Computed values

1. La1 O1 Sn1 [P4/nmm]: SevenNet-0 (machine-learned potential) bulk modulus 54 GPa
2. magnesium orthovanadate [Cmce]: DFT (r2SCAN) a-axis length 6.030 angstrom, b lattice parameter 11.44 angstrom, cell parameter along the c axis 8.289 angstrom; vs lab value: a = 6.061, b = 11.44, c = 8.312 Å (powder XRD, on the paper's own axes)
3. Al1 Ga2 Hf3 Ni1 Rh2 [Cm]: DFT (r2SCAN) density of electronic states g(E) within roughly 0.4 eV on either side of the Fermi level 0.451 states/eV per atom
4. cotunnite-type tin(II) chloride [Pnma], point defect Al$_{Sn}$, 1 out of 8: DFT (PBEsol) (remark: doubtful: it includes the strain energy of another functional's geometry) ΔE$_{sub}$ 0.12 eV
5. Cl4 Cs2 F2 Ge1 (100) [I4/mmm], film 3.5 angstroms in thickness: r²SCAN+SOC (remark: doubtful: it includes the strain energy of another functional's geometry) surface energy 0.15 J m-2
6. Ag1 In1 [P6/mmm]: DFT (r2SCAN) density of electronic states g(E) within roughly 0.2 eV on either side of the Fermi level 0.356 states/eV per atom
7. Bi5 Ca8 S1 [I-4], point defect In$_{Bi}$ (site 1 of 2), 1 out of 10: DFT (PBEsol) ΔE$_{sub}$ 1.48 eV
8. Bi1 Cs1 N1 [C2/m]: hybrid DFT (HSE06) density of electronic states g(E) within roughly 0.4 eV on either side of the Fermi level 0.458 states/eV per atom
9. Y3O [P6322], neutral O interstitial, 24-atom cell: rMGGAC density of electronic states g(E) within roughly 0.4 eV on either side of the Fermi level 1.013 states/eV per atom
10. Ag1 Cl6 Tl2 V1, (10-10) film, film thickness ~12 Å, plane indexed on the ordered lattice, I replacing the outermost Cl atoms: DFT (PBEsol) density of electronic states g(E) within roughly 0.2 eV on either side of the Fermi level 0.683 states/eV per atom, electron spin polarization in an energy window around E$_{F}$ 100 %, maximum local spin moment 1.793 μB
11. zircon-type LuVO4 [I41/amd], Ir substituting for V, 1 in 6: TM computed maximum bandgap in the neighbourhood of the Fermi energy 1.489 eV, computed E$_{gap}$ (HOMO-LUMO) 0.629 eV; vs lab value: LuVO4 (I41/amd): optical gap = 3.76 eV (at an unstated temperature, by optical absorption, on a single crystal)
12. Mo5 Pt2 Ti1 [P-4m2], point defect v$_{Ti}^{0}$, pure-element reservoirs, 32-atom supercell: PET-MAD-S 1.6 (machine-learned potential) defect formation enthalpy ΔH$_{f}$ 3.93 eV
13. Cs2 H4 Pd1 [I4/mmm]: SevenNet-l3i5 (machine-learned potential) heat of formation -0.28 eV/atom
14. Au6AgSn [P-6m2]: TM density of electronic states g(E) within roughly 0.4 eV on either side of the Fermi level 0.286 states/eV per atom
15. Cs2 Ge1 Se4 [C2/m], point defect Rb$_{Cs}$ (site 2 of 2), 1 out of 12: r²SCAN+rVV10+SOC (remark: doubtful: it includes the strain energy of another functional's geometry) ΔE$_{sub}$ 0.21 eV
16. ordered Hf$_{0.5}$Ti$_{0.5}$Si$_{2}$ [F222]: DFT (PBEsol) lowest q = 0 optical phonon frequency ν$_{opt}$ (minus sign if imaginary) 159.7 cm⁻¹
17. Ba1 S3 Sn1 [C2/m]: HSE12+SOC computed bandgap 3.19 eV
18. As2 Ni3 Sb2 [P2$_{1}$/c]: PET-OMat-S (machine-learned potential) lowest q = 0 optical phonon frequency ν$_{opt}$ (minus sign if imaginary) 63.77 cm⁻¹
19. RuNi2Cu3 [Pm]: hybrid DFT (HSE06) computed bandgap 0.00 eV
20. Ag2SnTiTe4 [Fmm2]: PET-MAD-S 1.6 (machine-learned potential) volume per atom 33.7 A^3/atom
21. Fe1 Ti4 (110) [I4/m], film 15.0 angstroms in thickness: DFT (r2SCAN) surface energy 1.91 J m-2
22. Ba2 Mn1 Te3 [Pnma]: DFT (r2SCAN) (remark: not the ground state) maximum local spin moment 4.477 μB
23. Mo1 Ni1 Ti4 [P4/mmm]: DFT (r2SCAN) heat of formation -0.13 eV/atom
24. Ge2 K2 O7 Pb2 [P-3], point defect v$_{O}^{0}$ (4-fold site), 26-atom supercell: hybrid DFT (HSE06) average outward breathing displacement of the defect's nearest neighbours -0.058 angstrom, maximum host-atom displacement 0.492 angstrom
25. Ge2 O8 Ta1 Y1 [I-4], point defect Li$_{i}^{0}$, pure-element reservoirs, 24-atom supercell: DFT (r2SCAN) defect formation enthalpy ΔH$_{f}$ 0.26 eV
26. In2 Pt3 Sb1 (010) [Cmcm], film 7.1 angstroms in thickness: DFT (PBEsol) surface energy 0.97 J m-2
27. Ge1 Si11 [R3], point defect Al$_{Ge}$, 1 out of 4: DFT (PBEsol) (remark: doubtful) ΔE$_{sub}$ 0.75 eV
28. Ir2 V1 Zn1 [P4/mmm]: r²SCAN+SOC volume per atom 13.7 A^3/atom
29. W2SeTe3 [Cm], sheet, 3 layers: hybrid DFT (HSE06) computed bandgap 1.06 eV
30. Sr9CaSi6 [C2/m], Sc substituting for Sr (4-fold site), 1 in 18: DFT (PBEsol) ΔE$_{sub}$ 0.04 eV
31. vanadium monocarbide [P-6m2]: DFT (r2SCAN) density of electronic states g(E) within roughly 0.4 eV on either side of the Fermi level 0.415 states/eV per atom, electron spin polarization in an energy window around E$_{F}$ 8.58 %, maximum local spin moment 0.784 μB
32. As4 Cd1 Ge1 In2 [I-42m]: DFT (r2SCAN) (remark: doubtful: the gap is so narrow that the bands may be crossed or inverted) computed min. direct gap 0.074 eV